DFT results

[r2SCAN+rVV10] H8Ni3P2O12 (P2_1/c, monoclinic): net magnetic moment = 0.24 μB/atom
[r²SCAN] PtCu6 (R-3, rhombohedral): volume = 12.1 Å³/atom
[r²SCAN] Ba2SiO2S2 (P21/m): formation energy = -2.60 eV/atom
[TM] YSiNO2 (Imma) (remark: doubtful: it includes the strain energy of another functional's geometry): formation energy = -2.50 eV/atom
[r²SCAN] LiGeBiSe3 (P3m1, trigonal), P3m1 order with 33% unlike pairs: volume = 24.0 Å³/atom
[MEAM (force field)] Fe5Co2Ni (R3m), +1.2% biaxial strain in the (0001) plane: volume = 11.7 Å³/atom
[HSE06+BSE] Sn3SiO8 (C222): refractive index at 589 nm with excitons = 1.948
[SCAN] RbPH (P1, triclinic), on the lattice of CsPH: mean electron effective mass = 0.54 m_e
[r²SCAN] ordered Ti0.25Zr0.75Co (Pmmm, orthorhombic): volume = 15.1 Å³/atom
[PET-OMat-S (machine-learned potential)] MnPtCo4 (Cmmm, orthorhombic): volume = 12.1 Å³/atom
[AM05] Ba2CN2H2 (P-3m1, trigonal): elastic constant C13 = 28.64 GPa, elastic constant C33 = 67.83 GPa, elastic constant C44 = 2.35 GPa, Poisson's ratio (Hill average) = 0.402, longitudinal speed of sound in a polycrystal = 3.757 km/s, transverse speed of sound in a polycrystal = 1.522 km/s
[HISS] Ge2H2Cl4 (P2_1/c, monoclinic): calculated band gap = 6.07 eV
[PET-MAD-S 1.6 (machine-learned potential)] SnNb2O6 (C2/c, monoclinic), +1.5% biaxial strain in the (001) plane: volume = 13.3 Å³/atom; vs expt.: unstrained SnNb2O6 (C2/c): volume = 12.87 Å³/atom (diffraction)
[rev-vdW-DF2] C6NH6Br3 (P21/m): volume = 13.8 Å³/atom; vs expt.: volume = 14.00 Å³/atom (133 K, diffraction)
[r2SCAN-L] TiW (P42/mmc) (remark: doubtful: it includes the strain energy of another functional's geometry): formation energy = -0.02 eV/atom
[GGA-PBEsol] MnPd2 (Fmmm, orthorhombic): density of states within about 0.4 eV of the Fermi level = 0.594 states/eV per atom, largest spin moment on one atom = 3.617 μB; vs expt.: MnPd2 (orthorhombic, Pnma): ordered moment = 4 μB (powder, for Mn, sample with 32 at% Mn, neutron diffraction)